Simulation summary

Within r²SCAN+SOC, a (110)-oriented Zn2Th3La surface (Fmm2) (7.3-Å-thick slab) is found to have an average DOS within approximately ±0.2 eV of the Fermi level of 1.053 states/eV per atom. a (100)-oriented AlCuAg surface (I4mm) (4.7-Å-thick slab) was studied in GGA-PBE (remark: doubtful), where its average DOS within approximately ±0.2 eV of the Fermi level equals 0.346 states/eV per atom. Within revPBE, a neutral missing Al atom (V_Al) (site 2 of 3) in Al6GaScN8 (C2/m) (48-atom supercell) (remark: doubtful: the moment doesn't fit the electron count, so bands are partly filled on this k-mesh) is found to have a net spin magnetization integrated over the cell of 1.13 μB and a largest local spin magnetic moment μ_spin of 0.232 μB. rhombohedral LaGaO3 (R-3c) was studied in MACE-MPA-0 (machine-learned potential), where its volume per atom equals 12.1 Å3/atom. When it is measured, the volume is 11.91 Å³/atom (diffraction). Within GGA-PBE, a (110)-oriented BiLiMg surface (F-43m) (4.6-Å-thick slab) (remark: doubtful: the cells may differ in a second way, such as a distortion that only some of them made, so their differences needn't come from the stated change) is found to have an ionization energy of 4.26 eV. Within LDA, a (110)-oriented body-centered cubic K surface (7.4-Å-thick slab) (remark: doubtful: it includes the strain energy of another functional's geometry) is found to have an E_surf of 0.13 J/m2. As measured, K (Im-3m) has a mean surface energy of 0.12 J/m². Within LDA, NbW2S4Se2 (Cm) is found to have an average DOS within approximately ±0.4 eV of the Fermi level of 0.310 states/eV per atom. Na4Br3Cl (Pm-3m) was studied in r²SCAN (remark: doubtful: the differences between the cells may be largely numerical noise or rounding), where its mixing enthalpy with respect to Fm-3m NaCl and Fm-3m NaBr equals 10.28 meV per atom. Within GGA-PBE, Mo2NbTi (C2/m) is found to have an average DOS within approximately ±0.4 eV of the Fermi level of 1.038 states/eV per atom. Within HSE06+D3(BJ), F substituting for O (F_O) (7-fold site) in TaRbCs2O8 (I-42m) (1 out of 16) is found to have a calculated width of the largest electronic gap close to E_F of 3.853 eV, a calculated gap between the highest occupied and lowest unoccupied levels of 1.096 eV, a net spin magnetization integrated over the cell of 1 μB and a largest local spin magnetic moment μ_spin of 0.305 μB. Within GGA-PBEsol, Cr2Nb2CN (P4mm) is found to have an average DOS within approximately ±0.4 eV of the Fermi level of 0.450 states/eV per atom. Within GGA-PBEsol, the (11-20) surface of GaAl4Sb5 (R3m) (6.5 Å film) (remark: doubtful) is found to have a work function Φ of 4.85 eV. Within GGA-PBEsol, willemite-II Si3N4 is found to have a formation energy per atom of -1.14 eV atom⁻¹. In experiments on Si3N4 (P63), the formation enthalpy is -828 kJ/mol (powder, 298.15 K, fluorine combustion calorimetry). Within LDA, a neutral Sc antisite on the Co site (Sc_Co) (6-fold site) in Co7Sc4Ge6 (Im-3m) (34-atom supercell) is found to have an average outward displacement of the defect's nearest neighbors of 0.126 angstrom and a largest host-atom relaxation distance of 0.126 angstrom. a (10-10)-oriented wurtzite HgTe surface (8.0-Å-thick slab) was studied in CHGNet 0.3.0 (machine-learned potential), where its E_surf equals 0.01 J/m2. Within rev-vdW-DF2, LaAsI6 (R3) is found to have an electron effective mass of 1.52 m_e. Within r²SCAN+rVV10, a 2D sheet of ZrHf2S6 (R-3) (1-layer-thick film) is found to have an E_vac − E_CBM of 5.20 eV. Sc4InAl2GaN8 (P2/m) was studied in r²SCAN (remark: doubtful: the cell and its end members may not have kept one structure), where its mixing enthalpy with respect to P2/m Sc4InAl3N8 and P2/m Sc4InGa3N8 equals 0.788 meV per atom. Within GGA-PBE, a (001)-oriented rock-salt InTe surface (18.9-Å-thick slab) is found to have an average DOS within approximately ±0.2 eV of the Fermi level of 0.470 states/eV per atom. Within MACE-MPA-0 (machine-learned potential), Si substituting for Ga (Si_Ga) (next to 1 As, 1 P and 2 Sb) in Al4Ga2As2PSb3 (Pm) (1 out of 4) is found to have an energy of substitution of 0.78 eV. Within GGA-PBE, a (11-20)-oriented PbTaSe2 surface (P-6m2) (3.5-Å-thick slab) is found to have a work function Φ of 4.46 eV. AlLiGe (F-43m) was studied in r²SCAN, where its length of lattice vector a equals 5.961 angstrom. When AlLiGe (F-43m) is measured, a = 5.977 Å (MgAgAs type). a (10-10)-oriented NiRu surface (R-3m) (4.5-Å-thick slab) was studied in GGA-PBEsol, where its average nearest-neighbor distance equals 2.436 angstrom, its film thickness t from the outermost nuclear positions equals 3.438 angstrom and its shortest interatomic distance equals 2.364 angstrom. The (11-20) surface of Zn5Se4Te (R3m) (4.0 Å film) was studied in GGA-PBEsol (remark: doubtful: it includes the strain energy of another functional's geometry), where its E_surf equals 0.37 J/m2.